crystal  symmetry  system  functional  remark  result  experiment
SiSI₂  #12  [010] axis strained by +3%, remaining dimensions unchanged  rVV10  -  mean NN distance 2.444 angstrom; minimum first-shell coordination distance d_min of S 2.072 angstrom; maximum distance from S to its first-shell neighbors 2.072 angstrom  -
HfSTe  #156  -  PBE+D3(BJ)  -  mean density of states in a window of roughly ±0.2 eV centred on EF 0.228 states/eV per atom; mean carrier speed at the Fermi energy 3.877 10⁵ m/s  -
β′-MoO3  P21/c  +1% biaxial strain in the (001) plane  r2SCAN  doubtful: the cell may not be fully relaxed  cell volume per atom 13.8 Å^3/atom  unstrained MoO3 (P21/c): volume = 13.18 Å³/atom (diffraction)
ordered MoS₁.₅Te₀.₅  #44  -  PBE+D3(BJ)  -  conduction-band effective mass 0.64 m_0  -
B2 MgAg  -  +1.5% (111) biaxial strain, out-of-plane dimension fixed  EAM (force field)  -  min. optical phonon freq. at Γ (imag. as negative) 217.0 cm-1  -
Fe₃Co₂Ni  #65  biaxially strained by +0.75% in the (010) plane  MACE-MPA-0 (machine-learned potential)  -  cell volume per atom 11.8 Å^3/atom  -
ordered Hf₀.₅Ti₀.₅O₂  #4  +2% [001] uniaxial strain  PET-OMat-S (machine-learned potential)  -  cell volume per atom 10.9 Å^3/atom  -
ordered Mo₀.₇₅W₀.₂₅S₂  #44  biaxially strained by -1% in the (010) plane  GFN1-xTB (tight binding)  doubtful: it relaxed to a cell whose proportions differ from the given one's by over 8%  calculated band-gap energy 1.21 eV  -
C15 CaPd2  Fd-3m  -  r2SCAN  -  K0 105 GPa  -
Co₃Cu₃Sn₂  #166  -  MACE-MPA-0 (machine-learned potential)  -  K0 149 GPa  -
ScInN2  C2/m  -1% biaxial strain in the (001) plane  PBEsol  -  cell volume per atom 11.7 Å^3/atom  -
Mg2BiBr  R-3m  -  PBEsol  -  mean density of states in a window of roughly ±0.2 eV centred on EF 0.138 states/eV per atom  -
H4MgCdO4  -  sheet, +4% biaxial strain in its plane  PBEsol  doubtful  harmonic mean of the directional hole effective masses 1.131 m_0  -
ordered Ga₀.₅Al₀.₅N  #156  biaxially strained by +2% in the (0001) plane  PBE  -  out-of-plane strain ε⊥ for the (0001) orientation -0.989 %  -
Fe13Mn3  P4/mmm  -  PET-OMat-S (machine-learned potential)  -  cell volume per atom 11.3 Å^3/atom  -
HgCdC2O6  R-3  -  PBE  -  cell volume per atom 12.5 Å^3/atom  -
NaMg₄Sc  #216  +1.2% [111] uniaxial strain  PBE  -  mean density of states in a window of roughly ±0.2 eV centred on EF 0.791 states/eV per atom  -
Cs₂HfPCl  #187  -  PET-OMat-S (machine-learned potential)  -  min. optical phonon freq. at Γ (imag. as negative) 19.69 cm-1  -
TiIrO₄  #65  +2% [001] uniaxial strain  TPSS  -  mean density of states in a window of roughly ±0.2 eV centred on EF 0.375 states/eV per atom  -
SnWO₅  #31  -1.2% [001] uniaxial strain  PET-OMat-S (machine-learned potential)  doubtful  strain energy per atom 1.034 meV/atom; tension-positive uniaxial stress -1.887 GPa  -
BeHg2Zn2Te5  R3m  -  PET-OMAD-S (machine-learned potential)  -  E_f -0.24 eV atom⁻¹  -
Co7Pd3  P3m1  -  MEAM (force field)  -  K0 233 GPa  -
GaB2N3  Imm2  -  PET-OMAD-S (machine-learned potential)  -  E_f -0.91 eV atom⁻¹  -
indium(II) sulfide (InS)  -  2D form, biaxially strained in plane by -1%  PW91  -  harmonic mean of the directional hole effective masses 0.602 m_0; strain energy per atom 1.175 meV/atom; average in-plane stress (tensile positive) -0.365 N/m  -